## wurtzite AlP (P63mc), -3.6% biaxial strain in the (11-20) plane, other dimensions held
PBE0@PBE results
computed Eg^dir: 3.844 eV
expt.: unstrained AlP (F-43m): smallest direct gap = 3.55 eV (300 K)

## NiAs-type MnSb, (0001)-plane biaxial strain: -1%
GGA-PBE results
net magnetic moment μ: 1.57 Bohr magnetons per atom
expt.: unstrained MnSb (P63/mmc): saturation moment per atom = 1.75 μB

## ordered Sc0.5In0.5N (No. 166), under uniaxial strain of -1.5% in the [0001] direction
SevenNet-0 (machine-learned potential) results
strain energy: 2.043 meV/atom
uniaxial normal stress (compression negative): -3.539 GPa

## Ag2Cu3NiSn2 (No. 6), (001)-plane biaxial strain: -3.6%
GGA-PBE results
density of electronic states g(E) within roughly 0.2 eV on either side of the Fermi level: 0.342 states/eV per atom
strain energy: 13.09 meV/atom
⟨σ∥⟩ (tension positive): -2.739 GPa

## In3GaSbBi3 (Pmm2), +1% uniaxial strain along [100]
r2SCAN meta-GGA results
computed band gap: 0.00 eV

## GaIn2N4Y (No. 6), under uniaxial strain of -2% in the [001] direction
r2SCAN meta-GGA results
unit-cell edge length a: 5.569 angstrom
unit-cell parameter b: 3.542 angstrom
c: 6.074 angstrom
ρ_calc: 6.158 g/cm3
avg. NN distance rNN: 2.068 angstrom
smallest first-neighbour distance of indium: 2.151 angstrom

## GeAs2S2Te2 (R3m)
rev-vdW-DF2 results
atomic volume: 23.8 Å^3/atom

## ordered Hf0.5Zr0.5CuSi2 (No. 99), biaxially strained by +2% in the (001) plane, cell otherwise fixed
GGA-PBE results
density of electronic states g(E) within roughly 0.2 eV on either side of the Fermi level: 0.408 states/eV per atom
strain energy: 11.70 meV/atom
⟨σ∥⟩ (tension positive): 5.882 GPa

## LaYHf2O7 (Imma)
PBE0@PBE results
computed band gap: 6.24 eV

## PbS2Zn (No. 166)
GGA-PBEsol results
atomic volume: 20.3 Å^3/atom

## ordered La4N2S1.5Se1.5 (No. 6)
MACE-MPA-0 (machine-learned potential) results
Voigt–Reuss–Hill shear modulus: 29.15 GPa
E_VRH: 74.72 GPa

## Ge2SiZr (No. 38)
r2SCAN+SOC results
density of electronic states g(E) within roughly 0.2 eV on either side of the Fermi level: 0.422 states/eV per atom
avg. Fermi velocity vF: 4.711 10⁵ m/s

## Ta4W3 (No. 166)
GGA-PBE results
density of electronic states g(E) within roughly 0.2 eV on either side of the Fermi level: 0.874 states/eV per atom

## AlN2OTa (No. 12), (001)-plane biaxial strain: +2.4%
SevenNet-l3i5 (machine-learned potential) results
atomic volume: 12.5 Å^3/atom

## Mo3ReS4Se4 (No. 156), biaxially strained by +2% in the (0001) plane, cell otherwise fixed
DFT-LDA results
remark: doubtful
density of electronic states g(E) within roughly 0.4 eV on either side of the Fermi level: 0.295 states/eV per atom

## MnP-type NiSi
GGA-PBE results
atomic volume: 12.2 Å^3/atom
expt.: volume = 12.10 Å³/atom (diffraction)